Computed values

1. zinc-blende aluminum monophosphide [F-43m]: TASK calculated bandgap energy 2.48 eV; vs observed: band gap 2.45 eV (300 K)
2. rock-salt tantalum(IV) carbide: DFT-LDA DOS within ~0.2 eV of E_F 0.309 states/eV per atom, average electron speed at the Fermi level 9.652 10⁵ m/s
3. ZnInPS [R3m]: DFT (PBEsol) lowest zone-center optical phonon frequency (negative if imaginary) 59.66 1/cm
4. t-zirconium(IV) oxide: DFT (PBEsol) (remark: without LO-TO splitting) top zone-centre optical mode 642 1/cm; vs observed: highest zone-centre phonon 648 cm⁻¹ (tetragonal, powder, Raman spectroscopy)
5. elemental antimony [Pm-3m]: PBE+D3(BJ) (remark: doubtful) DOS within ~0.2 eV of E_F 0.493 states/eV per atom, energy relative to the R-3m phase 47.48 meV atom⁻¹
6. Li3BaGaTe4 [P-43m], on the lattice of Li3SrGaTe4: DFT (PBEsol) mean NN distance 2.745 Å, ⟨d⟩ from the Ba site to its 10 NNs 3.183 Å
7. Ca2ScBiO6 [P4/mmm], on the lattice of Sr2ScBiO6: DFT (PBE) (remark: doubtful) DOS within ~0.2 eV of E_F 0.050 states/eV per atom
8. chlorargyrite (silver monochloride), -3% biaxial strain in the (111) plane: GLLB-SC calculated bandgap energy 2.29 eV; vs observed: unstrained AgCl (Fm-3m): band gap 3.2 eV (298 K)
9. TaNb2VO10 [Pm]: PET-OMAD-S (machine-learned potential) lowest zone-center optical phonon frequency (negative if imaginary) -591.9 1/cm
10. MgZn5O6 [Cm], -0.75% biaxial strain in the (001) plane: DFT (PBEsol) mean atomic volume 11.7 Å3/atom
11. Mg2InGa3O8 [R-3m], +1.6% biaxial strain in the (0001) plane: HSE06@PBE calculated bandgap energy 4.12 eV
12. ordered Ge0.125Si0.875 [Pmm2], +1.5% shear strain between [100] and [010]: DFT-LDA (remark: without LO-TO splitting) top zone-centre optical mode 513 1/cm
13. Rb2HgF4 [I4/mmm], at 2 GPa: DFT (PBE) mean atomic volume 20.8 Å3/atom
14. TaSi3C4 [P3m1]: SCAN (remark: doubtful: it includes the strain energy of another functional's geometry) formation energy from the elements -0.18 eV/atom
15. hcp titanium: DFT (PBEsol) DOS within ~0.2 eV of E_F 1.094 states/eV per atom
16. RbLiSe [F-43m]: PBE+D3(BJ) calculated lowest direct bandgap 2.114 eV
17. CoNiGeSi [Pmc21], -4.5% uniaxial strain along [100]: DFT-LDA DOS within ~0.2 eV of E_F 0.373 states/eV per atom, strain energy E_s 4.726 meV atom⁻¹, σ_uniaxial (tensile > 0) -2.692 GPa
18. GeVCSn [P3m1]: PET-OMat-S (machine-learned potential) (remark: not the ground state; without LO-TO splitting) top zone-centre optical mode 588 1/cm
19. ordered Mg0.5Cd0.5S [R3m]: PET-MAD-S 1.6 (machine-learned potential) lowest zone-center optical phonon frequency (negative if imaginary) 62.96 1/cm
20. willemite-II trisilicon tetranitride, +2.4% biaxial strain in the (111) plane, other dimensions held: DFT (PBEsol) (remark: doubtful) directional harmonic mean hole mass ⟨1/m_h*⟩⁻¹ 1.242 m0, strain energy E_s 21.48 meV atom⁻¹
21. Ca2PbMnO6 [I4/m]: DFT (PBEsol) formation energy from the elements -2.04 eV/atom
22. Zn3SSeTe [P3m1]: PBE+D3(BJ) directional harmonic mean hole mass ⟨1/m_h*⟩⁻¹ 0.234 m0
23. Ba2PbSnO6 [Fm-3m], at 6 GPa: MACE-MPA-0 (machine-learned potential) lowest zone-center optical phonon frequency (negative if imaginary) -110.3 1/cm
24. Mo6Cu7 [R-3m], +1% biaxial strain in the (0001) plane: DFT (PBEsol) mean atomic volume 13.2 Å3/atom
25. ordered WS0.75Te1.25 [Pm], -1% uniaxial strain along [010]: r²SCAN+D3(BJ) DOS within ~0.4 eV of E_F 0.235 states/eV per atom, strain energy E_s 1.151 meV atom⁻¹, σ_uniaxial (tensile > 0) -1.566 GPa
26. Li4Cd2PbSn [R-3m]: DFT (PBE) formation energy from the elements -0.30 eV/atom
27. PtPdSi2 [Pmn21], -1.2% uniaxial strain along [100]: DFT (PBEsol) cell parameter a 3.492 Å, b-axis length 5.575 Å, unit-cell parameter c 6.022 Å, mass density 10.13 g cm⁻³, mean NN distance 2.427 Å, minimum first-shell distance around Pd 2.418 Å
28. nevskite (bismuth monoselenide) [P-3m1], -3% biaxial strain in the (0001) plane: PBE+D3(BJ) mean atomic volume 28.4 Å3/atom; vs observed: unstrained BiSe (Fm-3m): volume 26.87 Å³/atom (diffraction)
29. YIn4N5 [I4/m], +1.5% biaxial strain in the (001) plane: HSE06@PBE calculated lowest direct bandgap 1.491 eV
30. B1 zirconium(III) nitride, +2.4% biaxial strain in the (001) plane, other dimensions held: r2SCAN meta-GGA lowest zone-center optical phonon frequency (negative if imaginary) 423.0 1/cm
31. ordered NiGe0.25Si0.75 [P21], at 6 GPa: r2SCAN meta-GGA DOS within ~0.4 eV of E_F 0.259 states/eV per atom
32. CaY [Pm-3m]: r2SCAN meta-GGA DOS within ~0.2 eV of E_F 1.640 states/eV per atom, average electron speed at the Fermi level 2.305 10⁵ m/s